Calculated properties

Compound & Symmetry & System & Method & Remark & Result & expt. \\
\hline
rhombohedral LaPdCuLi & R3m, rhombohedral & +3.6% shear strain between [11-20] and [1-100] & HSE06 & - & N(E) within ~0.2 eV of EF 0.396 states/eV per atom; average vF 5.377 10⁵ m/s; strain-induced change in total energy 2.192 meV/atom; τ 0.907 GPa & - \\
Ni2V2Si3Ge & P4mm & - & optPBE-vdW & - & atomic volume 12.7 A^3/atom & - \\
tetragonal NaBrF & I4/mmm, tetragonal & - & HSE06 & - & volumetric mass density 3.392 g/cm³; average nearest-neighbor distance ⟨dNN⟩ 2.270 angstrom; cell length a 3.520 angstrom; lattice constant c 19.26 angstrom; average first-shell bond length around the Br site 2.304 angstrom & - \\
anatase titanium dioxide & I41/amd, tetragonal & +0.75% shear strain between [001] and [110] & HSE06 & doubtful & harmonic average of the effective mass of holes over crystal directions 1.413 m₀ & unstrained TiO2 (anatase, I41/amd): hole mass = 0.8 m_e \\
trigonal Ga3Al3P4Sb2 & P3m1, trigonal & on the lattice of Ga3Al3P4As2 & HSE06 & - & elastic stiffness coefficient c33 191.1 GPa; elastic stiffness coefficient c44 37.84 GPa; VRH Poisson's ratio 0.309; polycrystalline P-wave velocity 6.179 km s⁻¹; isotropic aggregate VS 3.245 km s⁻¹; Debye characteristic temperature from elastic data 390.1 K & - \\
orthorhombic SnPbTi2O6 & Amm2, orthorhombic & - & mBJ & doubtful & harmonic average of the effective mass of holes over crystal directions 0.613 m₀ & - \\
triclinic C6H16Al2Cl4N2 & P-1, triclinic & at 1 GPa & r2SCAN+D3(BJ) & - & cell length a 6.538 angstrom; lattice parameter b 7.092 angstrom; lattice constant c 7.880 angstrom; volumetric mass density 1.657 g/cm³; average nearest-neighbor distance ⟨dNN⟩ 1.308 angstrom; shortest Cl–neighbor distance in the first coordination shell 2.111 angstrom & - \\
monoclinic Lu2ScAlO6 & C2/m, monoclinic & - & vdW-DF2 & - & CBM effective mass 0.55 m₀ & - \\
orthorhombic Sn2PbSi5 & Cmm2, orthorhombic & - & LDA & - & N(E) within ~0.2 eV of EF 0.048 states/eV per atom & - \\
BaPb2Ag3O6 & C2/m & - & SOGGA & - & E_f -0.88 eV atom⁻¹ & - \\
monoclinic In3GaTeS3 & Pm, monoclinic & -1% biaxial strain in the (001) plane & r²SCAN & - & atomic volume 25.7 A^3/atom & - \\
monoclinic Mg2Ge2Se3Te3 & Cm, monoclinic & +2% biaxial strain in the (001) plane, other dimensions held & rev-vdW-DF2 & - & N(E) within ~0.2 eV of EF 0.127 states/eV per atom; strain-induced change in total energy 5.585 meV/atom; mean in-plane stress (negative in compression) 1.636 GPa & - \\
HfPdAs & P-62m & - & AM05 & - & atomic volume 16.7 A^3/atom & - \\
Mg3LaZr2 & P4/mmm & - & PBEsol & without LO-TO splitting & highest-frequency Γ mode without LO–TO splitting 256 cm-1 & - \\
trigonal Zr3NbAl2C2 & P3m1, trigonal & - & r²SCAN & - & bulk elastic modulus 142 GPa & - \\
BaSr2MgBi2O & I4mm & - & HSE06 & - & atomic volume 32.3 A^3/atom & - \\
hexagonal molybdenum disilicide & - & -3% uniaxial strain along [0001] & SOGGA11 & - & atomic volume 13.5 A^3/atom & unstrained MoSi2 (I4/mmm): volume = 13.42 Å³/atom (diffraction) \\
La2PdZnSb2O2 & P-4m2 & on the lattice of La2PdZnAs2O2 & PBEsol & - & N(E) within ~0.2 eV of EF 0.400 states/eV per atom & - \\
CSe2 & Cmce & - & optB88-vdW & - & E − E(Pbcn) -12.10 meV/atom & - \\
monoclinic CaMgHg2Zn3S7 & Cm, monoclinic & at 2 GPa & PBEsol & - & atomic volume 22.0 A^3/atom & - \\
CsLuZnF6 & P312 & - & optB88-vdW & - & lowest Γ-point phonon frequency excluding acoustic modes (imaginary reported as negative) 62.49 cm-1 & - \\
tetragonal AgCuIn2Te4 & I-42m, tetragonal & - & M06-HF & - & theoretical minimum vertical band gap 5.563 eV; median optical transition energy 9.608 eV & - \\
monoclinic C2H12F6N6Ti & C2/m, monoclinic & +2.4% biaxial strain in the (001) plane & SevenNet-0+D3(BJ) (machine-learned potential) & - & atomic volume 10.0 A^3/atom & - \\
orthorhombic MgHgZnTe3 & Imm2, orthorhombic & +1.8% shear strain between [010] and [001] & MACE-MPA-0+D3(BJ) (machine-learned potential) & - & strain-induced change in total energy 0.689 meV/atom; τ 0.378 GPa & - \\